DFT results

We ran PET-OMat-S (machine-learned potential) on CdSb2 (Pna21) and found that its V/N is 37.5 Å^3/atom.
When MgLaCuP2 (P3m1) is calculated with DFT-r2SCAN, the CBM effective mass is 0.53 m0.
When Cd2Be2STe3 (P3m1) is calculated with AM05, the hole eff. mass (directional harmonic avg.) is 0.267 m0.
We ran DFT-r2SCAN on B1-MoN and found that its V/N is 10.1 Å^3/atom. Experiment gives MoN (P63mc) a volume of 10.01 Å³/atom (diffraction).
We ran DFT (LDA) on Mg2ScAg (P4/mmm) and found that its calculated band gap Eg is 0.00 eV.
We ran DFT-HSE06 on Ta5Mo2 (R-3m) and found that its V/N is 17.2 Å^3/atom.
We ran DFT-r2SCAN on HfV2CN2 (I4mm) and found that its electronic DOS in a window of about ±0.2 eV centered on the Fermi energy is 0.531 states/eV per atom, its Drude ħω_p (rms average over x, y and z) is 5.558 eV, its in-plane Drude plasma frequency is 6.752 eV, its intraband plasma frequency ωp (E ∥ c) is 1.228 eV, its ρ0λ averaged over transport directions is 7.748 10⁻¹⁶ Ω m² and its ρλ figure of merit for basal-plane transport is 5.260 10⁻¹⁶ Ω m².
When ordered Hf0.25Zr0.25Ti0.5N (Pmm2) is calculated with DFT-PBEsol, the intrinsic resistivity at 300 K is 17.4 μΩ cm.
We ran DFT-r2SCAN on LiYSSe (R3m) and found that its CBM effective mass is 0.46 m0.
We ran r2SCAN+SOC on PdSnSb2 (Cmmm) and found that its V/N is 24.7 Å^3/atom.
We ran DFT-r2SCAN on ZnGa2STe2Se (P1) ((100) biaxial strain, ε = -1.6%) and found that its calculated minimum vertical band gap is 1.479 eV.
When Sr2TiNbO6 (I4/m) (on the lattice of Sr2AlNbO6) is calculated with DFT-PBEsol, the electronic DOS in a window of about ±0.2 eV centered on the Fermi energy is 0.198 states/eV per atom.
When TiAu3 (I4/mmm) is calculated with EAM (force field) (remark: doubtful: it relaxed to a cell whose proportions differ from the given one's by over 8%), the V/N is 17.5 Å^3/atom.
We ran optB88-vdW on Ta2MoSe4Te2 (P3m1) (uniaxial strain ∥ [11-20]: -3.6%, transverse dimensions constant) and found that its electronic DOS in a window of about ±0.2 eV centered on the Fermi energy is 0.669 states/eV per atom.
When Hf6PtAl2 (P-62m) is calculated with rVV10, the V/N is 20.5 Å^3/atom.
When BaZrSi2O7 (C2) is calculated with MGGAC (remark: doubtful), the hole eff. mass (directional harmonic avg.) is 2.157 m0.